Computed values

We ran GFN1-xTB (tight binding) on WMoSSe3 in P3m1, no. 156 and found that its volume is 18.7 Å³ per atom.
We ran GGA-PBE on K6Si2O7 in P21/c (at 8 GPa) and found that its volume is 15.4 Å³ per atom. Experimentally, K6Si2O7 (P21/c) at ambient pressure has a volume of 17.05 Å³/atom (diffraction).
When Mg2SnSiO6 in R3 (+3% uniaxial strain along [0001]) is calculated with rigid-ion Morse (force field), the volume is 10.5 Å³ per atom.
We ran SevenNet-0 (machine-learned potential) on InScO3 in R-3c, no. 167 and found that its volume is 12.8 Å³ per atom.
We ran GFN1-xTB (tight binding) on NbMoS3Se in P3m1, no. 156 (remark: doubtful: it relaxed to a cell whose proportions differ from the given one's by over 8%) and found that its volume is 17.4 Å³ per atom.
When lanthanum hexaboride in Pm-3m, no. 221 is calculated with GGA-PBEsol, the volume is 10.1 Å³ per atom. In the lab, it shows a volume of 10.26 Å³/atom (diffraction).
When CaTiB4C4 in P4/m (-2% biaxial strain in the (001) plane) is calculated with PET-OMat-S (machine-learned potential), the volume is 9.1 Å³ per atom.
When PbZrO2Se in P4/mmm, no. 123 is calculated with GGA-PBEsol, the volume is 18.6 Å³ per atom.
We ran GGA-PBE on CsCl-type thallium(I) iodide in Pm-3m, no. 221 and found that its volume is 39.4 Å³ per atom. When it is measured, the volume is 36.99 Å³/atom (diffraction).
We ran BLYP on cubic CaTiO3 in Pm-3m (at 2.5 GPa) and found that its volume is 11.9 Å³ per atom. In the lab, CaTiO3 (Pnma) at ambient pressure shows a volume of 11.18 Å³/atom (diffraction).
When ScTaFe2 in Fm-3m, no. 225 is calculated with r²SCAN, the volume is 14.2 Å³ per atom.
When In5Sb4Bi in Cm, no. 8 is calculated with PET-OMat-S (machine-learned potential), the volume is 37.3 Å³ per atom.